First-principles data

compound, space group, case, method, remark, result, observed
tetragonal BiPdMg₂, P4/mmm, "substitutional Zn on the Mg site, on 1 of 16 sublattice sites", DFT (PBEsol), -, ΔE_sub 0.55 eV, -
tetragonal Al₅Ir₄Nb(101) surface, P4/mmm, film thickness 8.7 Å, hybrid DFT (HSE06), doubtful: it includes the strain energy of another functional's geometry, γ_surf 2.89 J/m², -
tetragonal SrCsCl₃, -, -, PET-OMAD-S (machine-learned potential), -, cell volume per atom 34.2 Å^3/atom, -
orthorhombic Ga₂Cu₃Pd₃, Pmmm, "neutral Pd-on-Ga antisite, 32-site supercell, all Δμ = 0 relative to the elemental phases", optB88-vdW, doubtful: it includes the strain energy of another functional's geometry, energy of formation 0.47 eV, -
monoclinic CoIr₂(100) surface, C2/m, film thickness 14.0 Å, MACE-MPA-0 (machine-learned potential), -, γ_surf 2.86 J/m², -
triclinic Sc₆P₂As₃Sb, P-1, "substitutional Te on the As site (site 1 of 2), on 1 of 9 sublattice sites", DFT (LDA), -, density of electronic states g(E) within roughly 0.4 eV on either side of the Fermi level 0.180 states/eV per atom, -
orthorhombic GaCu₄Y, Cmmm, "substitutional In on the Ga site, on 1 of 6 sublattice sites", BLYP, doubtful: it includes the strain energy of another functional's geometry, ΔE_sub 0.67 eV, -
monoclinic GaAuAg₂F₆, C2/m, -, DFT (r2SCAN), -, cell volume per atom 14.0 Å^3/atom, -
Mn₂PbBr₆, -, "substitutional Cl on the Br site (next to 3 Mn) in a sheet, on 1 of 18 sublattice sites", DFT (LDA), -, electron affinity (EA) 4.59 eV, -
SnSi4C2Ge3, Imm2, "(100) surface, 7.0 Å film", DFT (r2SCAN), -, γ_surf 0.96 J/m², -
tetragonal HgAg₂I₄(101) surface, I-42m, film thickness 11.3 Å, hybrid DFT (HSE06), -, calculated smallest valence-to-conduction band gap at the same k-point 2.688 eV, "HgAg2I4 (I-4): band gap 2.45 eV (nanostructure, diffuse reflectance)"
YZrPSe, R3m, "neutral Y vacancy, 28-atom cell", v2-sregTM, -, density of electronic states g(E) within roughly 0.4 eV on either side of the Fermi level 0.378 states/eV per atom, -
CdP2, Pna21, "Mg substituting for Cd, 1 in 8", DFT (r2SCAN), -, ΔE_sub -0.84 eV, -
KNa2VSe4, I-42m, -, DFT (r2SCAN), -, calculated smallest valence-to-conduction band gap at the same k-point 1.192 eV, -
orthorhombic AuCs₂P, Cmcm, -, DFT (PBEsol), -, bulk modulus B0 20 GPa, -
tetragonal Al₄GaIr₅, P4/mmm, "neutral Ga-on-Ir antisite (site 1 of 3), 40-site supercell, all Δμ = 0 relative to the elemental phases", DFT (PBEsol), -, energy of formation 2.62 eV, -
tetragonal AgPd₄Ca₂Sb₃, P-4m2, -, WC, -, density of electronic states g(E) within roughly 0.4 eV on either side of the Fermi level 0.447 states/eV per atom, -
tetragonal Pt₃Rh(110) surface, P4/mmm, film thickness 5.8 Å, DFT (PBEsol), -, γ_surf 2.35 J/m², -
monoclinic La₅NO₂S₄, C2/m, -, DFT (r2SCAN), -, CBM effective mass 1.25 mₑ, -
Ta6CrRu, I4/mmm, "(100) surface, 6.7 Å film", hybrid DFT (HSE06), -, density of electronic states g(E) within roughly 0.2 eV on either side of the Fermi level 0.921 states/eV per atom, -
monoclinic MgSr₂TeO₆, C2/m, "substitutional S on the O site (5-fold site), on 1 of 24 sublattice sites", DFT (PBEsol), -, calculated largest spacing between adjacent energy levels near the Fermi level 2.287 eV; calculated energy of the lowest unoccupied state relative to the highest occupied state 2.287 eV, -
tetragonal Ga₄PdSc₅, P4/mmm, "neutral Sc-on-Pd antisite, 40-site supercell, all Δμ = 0 relative to the elemental phases", PET-OMAD-S (machine-learned potential), -, energy of formation 2.26 eV, -
CdC2O4, P21/c, "B substituting for C, 1 in 8", DFT (r2SCAN), -, ΔE_sub -0.56 eV, -
PtAg, P4/nmm, "(110) surface, 5.9 Å film", hybrid DFT (HSE06), -, density of electronic states g(E) within roughly 0.2 eV on either side of the Fermi level 0.390 states/eV per atom, -
Au3Ag2In2, C2/m, "(001) surface, 13.2 Å film", SOGGA, -, E_vac − EF 4.05 eV, -
orthorhombic CuPtCe₂Mg₄, Amm2, -, DFT (LDA), -, net spin moment 0.17 μB/atom, -
monoclinic HfScTe₄, P2/m, "sheet, 1-layer-thick film", HSE06+D3(BJ), -, calculated band-gap energy 0.00 eV, -
Pb7Se4Te3, Cm, -, DFT (LDA), -, calculated largest spacing between adjacent energy levels near the Fermi level 0.428 eV; calculated energy of the lowest unoccupied state relative to the highest occupied state 0.428 eV, -
Cs2GeSeTe, P21/m, "(010) surface, 4.4 Å film", DFT (r2SCAN), -, ionisation energy 3.01 eV, -
rhombohedral Al₇As₂Sb₅, R3m, "substitutional Pb on the Al site (site 3 of 7), on 1 of 21 sublattice sites", optB86b-vdW, doubtful, net spin magnetisation per cell 0.256 Bohr magnetons; maximum local spin moment 0.028 Bohr magnetons, -
delafossite PdCoO2, R-3m, "neutral C interstitial, 28-atom cell", DFT (LDA), -, density of electronic states g(E) within roughly 0.4 eV on either side of the Fermi level 0.350 states/eV per atom, -
orthorhombic HgSe(001) surface, Pmmn, film thickness 6.4 Å, GAM, -, calculated band-gap energy 0.30 eV, bulk HgSe (F-43m): band gap 0.0 eV (zero-gap material)